DFT results

Task: estimate the r2SCAN result for CePdIn₅ (P4/mmm).
Answer: ⟨V_Bader⟩(Ce) 22.1 Å^3, ⟨V_Bader⟩(Pd) 21.8 Å^3 and ⟨V_Bader⟩(In) 25.0 Å^3

Task: estimate the r2SCAN+rVV10 result for WMoTe₂Se₂ (P-3m1).
Answer: K_0 46 GPa

Task: estimate the r2SCAN result for BaPt₂Zn₉ (I4₁/amd).
Answer: real part ε_1 of the complex permittivity for 633 nm light -10 and dielectric loss factor ε″ at 633 nm wavelength 20

Task: estimate the r2SCAN result for VPd3 (P63/mmc).
Answer: volume per atom 15 A^3/atom
When VPd3 (I4/mmm) is measured, the volume is 14.34 Å³/atom (diffraction).

Task: estimate the r2SCAN result for Rh2Cu2Zn3 (R-3m).
Answer: ⟨V_Bader⟩(Rh) 16.4 Å^3, ⟨V_Bader⟩(Cu) 12.1 Å^3 and ⟨V_Bader⟩(Zn) 11.1 Å^3

Task: estimate the r2SCAN result for CaNb₃O₆ (Immm).
Answer: splitting between the top valence band and the next same-spin band 0.00 eV

Task: estimate the r2SCAN result for La₄IrCu (P2₁/m).
Answer: theoretical density 7.55 g/cm³

Task: estimate the r2SCAN result for ZrCoRhSn (F-43m).
Answer: elastic tensor component C11 230 GPa, elastic tensor component C12 138 GPa and elastic tensor component C44 93.6 GPa

Q: What does r2SCAN give for Ag₈As (I4/mmm)?
A: The ⟨V_Bader⟩(Ag) is 17.2 Å^3 and the ⟨V_Bader⟩(As) is 19.7 Å^3.

Q: What does r2SCAN give for CaMg4Sn2 (P42/mnm)?
A: The electric field gradient V_zz at Ca is 0.34 ×10²¹ V/m², the electric field gradient asymmetry η at the calcium nucleus is 0.50, the magnitude of the Ca quadrupole coupling constant is 0.336 MHz, the highest zero-field quadrupole resonance frequency of the Ca nuclei is 0.070 MHz, the electric field gradient V_zz at Mg is 0.73 ×10²¹ V/m² and the electric field gradient asymmetry η at the magnesium nucleus is 0.57.

Task: estimate the r2SCAN+rVV10 result for C12H10N2O3 (P-1).
Answer: average electron effective mass 6.60 m_0

Q: What does r2SCAN give for V₂CuAl (P4/mmm)?
A: The D(E_F) is 0.45 per eV per atom.